r²SCAN predicts that AlHfBO5 (P2_1/c) has a net spin moment of 0.00 μB per atom.
r2SCAN+rVV10 gives Cr4Pd (I4/mmm) a bulk modulus K of 120 GPa.
GGA-PBEsol gives MnFeB2 (I4_1md) a V/N of 8.0 Å3/atom.
r²SCAN gives the (11-23) facet of Th2Mn3Al (R-3m) a surface energy γ of 1.40 J m⁻².
r²SCAN gives In3Ti2N5 (P3) a net spin moment of 0.00 μB per atom.
r²SCAN predicts that Fe7Al (Pm-3) has a net spin moment of 2.25 μB per atom.
r²SCAN gives NaAgCuAuS2 (P2_1/c) a calculated min. direct gap of 0.45 eV.
r²SCAN gives Mn4AlSnGe (P4/nmm) a V/N of 15.8 Å3/atom.
r2SCAN+rVV10 predicts that BiSb2Se5 (P-3m1) has a crystal density of 6.40 g/cm^3, a formation energy with respect to competing phases of 32 meV per atom and an atomisation energy per atom of 2.99 eV atom⁻¹.
r²SCAN gives CrGa4Ge (C2/m) a formation enthalpy of -0.03 eV atom⁻¹.
r2SCAN+U predicts that Ni2InAlO5 (Pmma) has a maximum magnetic moment on an individual atom of 1.70 Bohr magnetons, a μ0M of 0.00 T and a ferromagnetic stabilization energy relative to the lowest competing magnetic order of -77 meV per magnetic atom.
r²SCAN gives SrCrCoPdP3 (P2/c) a crystal density of 5.57 g/cm^3, a formation energy with respect to competing phases of 80 meV per atom, an atomisation energy per atom of 4.18 eV atom⁻¹ and a DOS at EF of 0.40 per eV per atom.
r²SCAN gives the (0 1 0) facet of κ-Al2O3 a surface energy γ of 1.92 J m⁻². Measurements on Al2O3 (phase not stated) find a mean surface energy of 0.905 J/m² (face).
r²SCAN gives Mo2CoNi3Si3 (Pnma) a calculated band gap of 0.00 eV.
r²SCAN gives TiWN3 (Cmcm) (no spin) a formation enthalpy of -0.88 eV atom⁻¹.
r²SCAN predicts that Mg3ScN3 (R-3m) has a formation enthalpy of -1.17 eV atom⁻¹.
r2SCAN+rVV10 gives N2S3Cl (C2/m) a net spin moment of 0.00 μB per atom.
r2SCAN+rVV10 gives AgAsSe3 (Pbca) a formation enthalpy of -0.08 eV atom⁻¹.
r²SCAN gives V3W5Cu2 (P4/nmm) a V/N of 14.2 Å3/atom.
r2SCAN+U gives α-Sr2VO4 (I4/mmm) a formation enthalpy of -3.01 eV atom⁻¹.
r²SCAN predicts that the (0 0 1) facet of Si3B22C4 (Cm) (remark: may be polar) has a surface energy γ of 2.43 J m⁻².
r²SCAN predicts that the (1-10) surface of HgSiI2F6 (P-1) has a surface energy γ of 0.12 J m⁻².
r²SCAN gives hexagonal MnNiGe (P6_3/mmc) a formation enthalpy of -0.29 eV atom⁻¹.
G0W0@r2SCAN (with r2SCAN's spin-orbit coupling added) predicts that Sb2TeS2 (R3m) has a calculated minimum direct band gap (G0W0+SOC) of 0.52 eV and a smallest vertical gap minus band gap by single-shot GW including spin-orbit effects of 0.00 eV.
r²SCAN gives SrRu2As2 (I4/mmm) a crystal density of 7.34 g/cm^3, a formation energy with respect to competing phases of -117 meV per atom, an atomisation energy per atom of 4.79 eV atom⁻¹ and a DOS at EF of 0.33 per eV per atom.
r²SCAN predicts that the (1 1 -1) facet of TeO3 (C2/c) has a surface energy γ of 0.62 J m⁻².
r2SCAN+rVV10 fit to orders gives CrTeAt (I4_1md) a magnon band width W_mag (fit to spin configurations) of 145 meV, a Curie-Weiss temperature from energy mapping of 548 K, a mean-field Curie temperature from energy mapping of 548 K and a spin-wave stiffness constant from a fit to the energies of magnetic configurations of 227 meV Å².
r2SCAN+U predicts that SrBiCoSbO6 (R3) has a formation energy with respect to competing phases of 14 meV per atom.
r²SCAN gives Ta2Mn3Fe (P4/mmm) a V/N of 13.9 Å3/atom.
r2SCAN+U gives VO (P2_12_12) a V/N of 10.0 Å3/atom. Measurements on VO (Fm-3m) find a volume of 8.74 Å³/atom (diffraction).
r²SCAN predicts that Sr3Sc2O7 (I4/mmm) has a formation enthalpy of -3.01 eV atom⁻¹.
r²SCAN gives Mn2BeAs2 (P4_2/nmc) a formation enthalpy of -0.28 eV atom⁻¹.